When trigonal BaSi2 [P-3m1] (+3% shear strain between [11-20] and [0001]) is calculated with DFT-PBE, the avg. NN distance r<sub>NN</sub> is 2.713 Å, the shortest center-to-vertex distance in the Ba coordination polyhedron is 3.265 Å and the first-shell Ba bond distance (max.) is 3.356 Å. When hexagonal boron nitride (-0.5% biaxial strain in the (0001) plane) is calculated with non-SCC DFTB+LJ (tight binding) (remark: doubtful), the directionally averaged hole effective mass (harmonic mean) is 0.931 m0. When hexagonal YAlO3 [P63/mmc] is calculated with HSE06@PBE, the computed band-gap energy is 5.4 eV. When zinc-blende ZnSe [F-43m] is calculated with DFT-r2SCAN (remark: doubtful: it includes the strain energy of another functional's geometry), the E<sub>f</sub> is -0.9 eV/atom. As measured, it has a formation enthalpy of -163 kJ/mol, or -0.8447 eV/atom (298 K). When Hf<sub>3</sub>ZrS<sub>5</sub>Se<sub>3</sub> [#6] (+4.5% uniaxial strain along [100]) is calculated with DFT (LDA), the computed band-gap energy is 0.4 eV. We ran PBE+U on MnSiO3 [C2/c] and found that its magnetic moment per atom is 0.0 μ_B/atom. We ran SCAN on MnP-type palladium monogermanide (remark: doubtful: it includes the strain energy of another functional's geometry) and found that its E<sub>f</sub> is -0.5 eV/atom. When the ruthenium platinum nickel silicide RuPt<sub>2</sub>Ni<sub>3</sub>Si<sub>6</sub> [#99] is calculated with DFT-PBEsol, the E<sub>f</sub> is -0.6 eV/atom. When AgSeVO5 [Pbcm] (+1.5% biaxial strain in the (100) plane) is calculated with DFT-PBEsol, the computed band-gap energy is 0.3 eV. When Ni<sub>2</sub>GeSi [#31] is calculated with SevenNet-0 (machine-learned potential), the E<sub>f</sub> is -0.4 eV/atom. When Rb<sub>2</sub>NaAgTi<sub>2</sub>O<sub>6</sub> [#5] is calculated with DFT-r2SCAN (remark: doubtful), the directionally averaged hole effective mass (harmonic mean) is 5.183 m0. We ran DFT-r2SCAN on Ga<sub>6</sub>NSb<sub>5</sub> [#8] and found that its volume is 25 Å^3/atom. We ran PET-MAD-S 1.6 (machine-learned potential) on the vanadium tungsten nitride V<sub>2</sub>W<sub>5</sub>N<sub>7</sub> [#38] (+3% shear strain between [010] and [001]) and found that its strain energy is 4.158 meV atom⁻¹ and its shear stress component is 4.713 GPa. When lithium metatitanate [#71] is calculated with DFT-PBE, the volume is 9 Å^3/atom. In experiments on Li2TiO3 (C2/c), the volume is 8.86 Å³/atom (diffraction). We ran DFT (LDA) on SnSi<sub>3</sub>C<sub>2</sub>Ge<sub>2</sub> [#25] and found that its DOS within ~0.2 eV of E<sub>F</sub> is 0.276 states/eV per atom. We ran DFT (LDA) on the gold scandium hafnium oxide AuScHf<sub>2</sub>O<sub>6</sub> [#25] and found that its electron effective mass is 0.42 m0.